We ran r²SCAN+U on Ba₂NiUO₆ (No. 225) (remark: the magnetic order is undecided) and found that its magnetic moment per atom is 0.20 μB per atom.
We ran DFT (r2SCAN) on TaVBe (No. 74) and found that its mass per unit volume is 10.00 g/cm3, its E_hull (compound itself excluded from the hull) is 119 meV per atom, its cohesive energy is 5.55 eV/atom and its electronic density of states at the Fermi level N(EF) is 0.71 per eV per atom.
We ran DFT (r2SCAN) on CsPbF3 (R3c) and found that its atomic volume is 22.1 Å^3/atom. Measurements on it find a volume of 21.84 Å³/atom (diffraction).
When SnNb2O6 (C2/c) is calculated with hybrid DFT (HSE06), the atomic volume is 13.0 Å^3/atom. In the lab, it shows a volume of 12.87 Å³/atom (diffraction).
We ran DFT (r2SCAN) on BaFeON (No. 64) and found that its atomic volume is 16.3 Å^3/atom.
When YIrSn (No. 189) is calculated with r²SCAN+rVV10, the B0 is 133 GPa.
When Mg4Os2Be (I4/mmm) is calculated with r²SCAN+rVV10, the mass per unit volume is 6.25 g/cm3, the cohesive energy is 3.69 eV/atom and the electronic density of states at the Fermi level N(EF) is 0.537 per eV per atom.
When AgHgSCl (No. 11) is calculated with DFT (r2SCAN), the mass per unit volume is 5.88 g/cm3, the E_hull (compound itself excluded from the hull) is 42 meV per atom and the cohesive energy is 2.31 eV/atom.
We ran DFT (r2SCAN) on Ti3Mn3H (Fd-3m) and found that its magnetic moment per atom is 0.05 μB per atom.
When Tl₂CoPdF₆ (No. 123) is calculated with r²SCANh, the magnetic moment per atom is 0.00 μB per atom.
We ran DFT (r2SCAN) on Ni5PtZn2 (I4/mmm) and found that its mass per unit volume is 10.90 g/cm3, its E_hull (compound itself excluded from the hull) is 59 meV per atom, its cohesive energy is 4.15 eV/atom and its electronic density of states at the Fermi level N(EF) is 0.62 per eV per atom.
When MgAu₂In (No. 225) is calculated with DFT-PBE, the modulus of rigidity (G) is 15 GPa and the Young's modulus is 41 GPa.